optB88-vdW predicts that CuIn$_2$LiTe$_4$ (I$\bar{4}$, #82) (ε$_{biax}$ = +3% in the (001) plane) has an average electron effective mass of 0.09 m_0.
PBEsol+D3 predicts that zinc blende gallium bismuthide has a bulk modulus K of 46 GPa.
DFT-PBEsol gives HfSi3C2Ge2 (R3m) a crystallographic density D$_x$ of 6.074 g/cc, a mean NN distance of 2.138 Å, a unit-cell edge length a of 3.063 Å, a unit-cell edge length c of 43.60 Å and a mean first-shell distance at the Hf site of 2.169 Å.
DFT-PBEsol gives Ca5OSe4 (I4/mmm) an average electron effective mass of 0.45 m_0.
PET-MAD-S 1.6 (machine-learned potential) predicts that Cd3SeTe2 (P3m1) (at 1.5 GPa) has a cell volume per atom of 32 Å³/atom.
PBE0@PBE gives a sheet of GeBi2Se2Te2 (remark: doubtful) a valence band maximum below the vacuum level of 5.6 eV.
DFT-r2SCAN predicts that In3GaP4 (I422) (at 0.5 GPa) has a cell volume per atom of 20 Å³/atom.
r²SCAN+rVV10 gives In$_2$N$_7$Sc$_5$ (C2/m, #12) (remark: doubtful: it includes the strain energy of another functional's geometry) a formation enthalpy of -1.6 eV atom⁻¹.
revPBE predicts that CHfN$_2$Zr$_2$ (P3m1, #156) has a mean density of states in a window of roughly ±0.4 eV centred on E$_F$ of 0.286 states/eV per atom.
DFT-PBE gives hafnium silicate (HfSiO$_4$) (Cmmm, #65) (using the TiSiO$_4$ cell parameters) a direction-averaged optical dielectric constant of 4.246 and a n$_∞$ (orientational average) of 2.061. Experimentally, unstrained HfSiO4 (phase not stated) has an electronic permittivity of 3.8.
DFT-PBEsol gives MgTe$_2$Zn (P$\bar{4}$m2, #115) a static relative permittivity of 10.
PET-OMAD-S (machine-learned potential) gives rock-salt YAs (Fm-3m) (at 1.5 GPa) a cell volume per atom of 23 Å³/atom. In the lab, YAs (Fm-3m) at ambient pressure shows a volume of 24.21 Å³/atom (diffraction).
DFT-PBEsol predicts that C$_2$NbTa (C2/c, #15) has a computed band gap of 0.0 eV.
DFT-PBEsol predicts that Ag$_2$Mg$_3$S$_4$ (P$\bar{4}$3m, #215) has a formation enthalpy of -0.9 eV atom⁻¹.
PBE+U predicts that cubic PbTiO3 (Pm-3m) (started as Pmmm) has a speed of sound (shear waves, polycrystal) of 3.387 km s⁻¹ and a θ$_D$ from elastic constants of 482.8 K. When PbTiO3 (P4mm) is measured, the Debye temperature is 337 K (polycrystal, calorimetric, specific heat).
DFT-PBE gives W7Co (Cmmm) a mean density of states in a window of roughly ±0.2 eV centred on E$_F$ of 0.684 states/eV per atom, a spin polarisation in the vicinity of the Fermi level of -14.45 % and a highest spin moment of any atom of 1.400 Bohr magnetons.
DFT-PBEsol predicts that GeLa$_2$Sc$_2$Si (I4mm, #107) has a mean density of states in a window of roughly ±0.2 eV centred on E$_F$ of 1.260 states/eV per atom.
DFT-PBE gives hafnium germanate (HfGeO$_4$) (Cmmm, #65) a speed of sound (shear waves, polycrystal) of 3.744 km s⁻¹ and a θ$_D$ from elastic constants of 553.1 K.
PET-MAD-S 1.6+D3(BJ) (machine-learned potential) predicts that β-Si3N4 (P63/m) has a cell volume per atom of 10 Å³/atom. As measured, it has a volume of 10.42 Å³/atom (diffraction).
DFT-PBE predicts that Hf$_2$MoN$_4$Zr (P3m1, #156) (5 GPa) has a mean density of states in a window of roughly ±0.2 eV centred on E$_F$ of 0.398 states/eV per atom.
DFT-HSE06 predicts that an atomically thin sheet of AlGe$_2$S$_5$Sb (strained +1.6% along both in-plane axes) (remark: doubtful) has a valence band maximum below the vacuum level of 5.2 eV.
PBE+D3(BJ) predicts that Mo$_2$S$_5$Se$_3$V$_2$ (P3m1, #156) (uniaxial strain ∥ [1$\bar{1}$00]: -1.6%) has a net magnetic moment μ of 0.1 Bohr magnetons per atom.
DFT (LDA) gives Cu$_5$In$_3$O$_4$ (Cm, #8) (ε$_{biax}$ = -1% in the (010) plane) (remark: doubtful: the average over energy may be far from the value at the Fermi level itself, and can even change the other way) a mean density of states in a window of roughly ±0.4 eV centred on E$_F$ of 0.192 states/eV per atom.
WC predicts that NbMo3N4 (P2/m) (on the lattice of HfMo3N4) has a mean density of states in a window of roughly ±0.2 eV centred on E$_F$ of 0.488 states/eV per atom.
rVV10 predicts that GaKSSe (P$\bar{6}$m2, #187) has a crystallographic density D$_x$ of 3.136 g/cc, a mean NN distance of 2.760 Å, a unit-cell edge length a of 3.654 Å, a unit-cell edge length c of 20.13 Å and a mean K-site bond distance (CN = 4) of 3.279 Å.
rev-vdW-DF2 predicts that AlBN$_2$ (P$\bar{6}$2m, #189) has a cell volume per atom of 11 Å³/atom.
DFT-PBE gives tetragonal yttrium oxychloride (shear strain of +2.25% between the [001] and [100] directions) a strain energy E$_s$ of 0.626 meV atom⁻¹ and a shearing stress of 0.517 GPa.
RPBE gives V2Co3Cu3 (C2/m) (-4.5% uniaxial strain along [001]) a mean density of states in a window of roughly ±0.2 eV centred on E$_F$ of 0.633 states/eV per atom.
DFT-PBE gives an atomically thin sheet of gallium(II) sulfide (GaS) a computed lowest direct band-gap energy E$_{dir}$ of 2.784 eV.
SevenNet-0+D3(BJ) (machine-learned potential) predicts that Al$_2$GaInO$_6$ (Cm, #8) has a formation enthalpy of -2.3 eV atom⁻¹.
DFT-PBEsol predicts that FeNiTe$_2$ (P$\bar{3}$m1, #164) has a formation enthalpy of -0.1 eV atom⁻¹.
DFT-PBE predicts that Hg$_2$SeTe$_3$Zn$_2$ (Pm, #6) has a formation enthalpy of -0.3 eV atom⁻¹.